With r2SCAN, we obtain for ZnGaGeN$_3$ (space group C222$_1$) a theoretical bandgap of 2.00 eV. In experiments on ZnGaGeN3 (alloy, P63mc), the band gap is 3.03 eV (diffuse reflectance).
With r2SCAN, we obtain for Al2BiAs (space group I-42d) a rigidity modulus of 34 GPa and a Young's modulus (Y) of 86 GPa.
Calculations on MoBO₃ (space group R3̄c, No. 167) with a learned potential, at 300 K with vibrations, on a structure that the potential relaxed and DFT didn't yield a vibrationally corrected equilibrium volume at room temperature (machine learning interatomic potential) of 9.96 Å3/atom.
With r2SCAN+U, we obtain for TiGe$_2$O$_6$ (space group P4$_2$/mnm) (temperature: 300) a κ$_{ph}$ ∥ c (300 K, BTE, r2SCAN with Hubbard U) of 23.02 W/m·K and a r2SCAN+U isotope effect P = κ$_{pure}$/κ$_{nat}$ − 1 on the lattice thermal conductivity at room temperature of 3.2 %.
With r2SCAN, we obtain for the HgGa$_2$O$_4$ (210) surface (space group Fd-3m) (remark: may be polar) an E$_{surf}$ of 1.10 J/m².
Calculations on the (101) surface of NaLiMgSiS4 (space group Pc) with r2SCAN+rVV10 yield an E$_{surf}$ of 0.52 J/m².
Calculations on La$_2$MgO$_4$ (space group Pbam) with r2SCAN yield an atomic volume of 14.6 Å3/atom.
Calculations on WMo$_2$O$_6$ (space group Pbcn) with r2SCAN+U yield a rigidity modulus of 80 GPa and a Young's modulus (Y) of 213 GPa.
Calculations on inverse trirutile Cr$_2$WO$_6$ (space group P4$_2$/mnm) with r2SCAN+U yield a theoretical direct gap E$_g$^dir of 2.01 eV and a theoretical band gap including spin-orbit coupling of 1.76 eV.
With r2SCAN, we obtain for CuPt-ordered Ga$_{0.5}$Al$_{0.5}$As (space group R3m) (temperature: 300) a largest eigenvalue of κ$_{lat}$ (r2SCAN, phonon BTE, T = 300 K) of 45.19 W/m·K, an average LTC at room temperature excluding isotope scattering, from r2SCAN Boltzmann transport calculations of 43.68 W/m·K, a 4ph scattering rate Γ$_{4ph}$ normalised by the total rate for heat-carrying modes at room temperature (BTE with r2SCAN force constants) of 10.1 %, a phonon mean free path at 50% cumulative lattice thermal conductivity at room temperature (BTE, r2SCAN) of 183.4 nm, a r2SCAN phonon thermal conductivity in the a direction at room temperature from Boltzmann transport theory of 45.19 W/m·K and a lattice thermal cond. κ$_{latt}$ ∥ b (T = 300 K, r2SCAN, Boltzmann eq.) of 45.19 W/m·K. Measurements on Ga0.5Al0.5As (alloy, F-43m) find a thermal conductivity of 11 W/(m K) (alloy).
Calculations on Nb$_5$C$_4$N (space group I4/m) with r2SCAN yield a density ρ of 7.83 g/cm³, a decomposition energy ΔE$_d$ (compound minus competing phases) of 30 meV per atom, an E$_{coh}$ per atom of 7.49 eV atom⁻¹ and a DOS at E$_F$ of 0.37 per eV per atom.
With r2SCAN, we obtain for Ti4Pd (space group I4/mmm) a largest atom-resolved magnetic moment of 0.81 μB, a volume magnetization μ$_{0M}$ of 0.00 T, an unsigned degree of spin polarisation at E$_F$ of 0.00 % and an energy of the lowest non-ferromagnetic order relative to the ferromagnetic state of -33 meV per magnetic atom.